According to DFT (PBEsol), rhombohedral Hf₃Zr₃N₂ (#155) (at 9 GPa) has a mean atomic volume of 16 A^3/atom.
According to SevenNet-l3i5 (machine-learned potential), rhombohedral Cd₅Hg₂Te₇ (#160) has a mean atomic volume of 37 A^3/atom.
According to SevenNet-0+D3(BJ) (machine-learned potential), orthorhombic MgGa₂O₄ (#64) has a mean atomic volume of 11 A^3/atom.
According to r2SCAN+SOC, orthorhombic Ti₃Ga₃Al₂ (#47) has a mean atomic volume of 16 A^3/atom.
According to PET-MAD-S 1.6 (machine-learned potential), SrLa2Pd9 (R-3m) (at 8 GPa) has a mean atomic volume of 18 A^3/atom.
According to DFT (PBEsol), rhombohedral MgSn₂As₂ (#166) has a mean atomic volume of 24 A^3/atom.
Experimentally, BP (F-43m) has a volume of 11.77 Å³/atom (diffraction). According to DFT (PBEsol), wurtzite BP has a mean atomic volume of 12 A^3/atom.
At the r2SCAN+rVV10 level, orthorhombic Cu₂ZrSe₂Te (#44) shows a mean atomic volume of 24 A^3/atom.
At the r2SCAN+D3(BJ) level, monoclinic RuO₄ (#15) (+2% biaxial strain in the (001) plane) shows a mean atomic volume of 15 A^3/atom.
According to DFT (PBEsol), Pt3Au7 (Amm2) has a mean atomic volume of 16 A^3/atom.
At the DFT (PBEsol) level, Au5Zn4Sn (P4/mmm) shows a mean atomic volume of 17 A^3/atom.
When MnS (F-43m) is measured, the volume is 21.95 Å³/atom (diffraction). At the DFT (PBEsol) level, hexagonal MnS (#194) (remark: not the ground state) shows a mean atomic volume of 12 A^3/atom.
According to rev-vdW-DF2, trigonal MoReS₄ (#164) (at 1 GPa) has a mean atomic volume of 17 A^3/atom.
According to PET-OMat-S (machine-learned potential), tetragonal HfTa₂Ge₂ (#127) (-1% uniaxial strain along [110]) has a mean atomic volume of 17 A^3/atom.
According to r2SCAN meta-GGA, trigonal Si₄GeSn₃ (#156) (+1.6% biaxial strain in the (0001) plane) has a mean atomic volume of 26 A^3/atom.
At the OFR2 level, tetragonal ZrCoAs (#129) shows a mean atomic volume of 17 A^3/atom.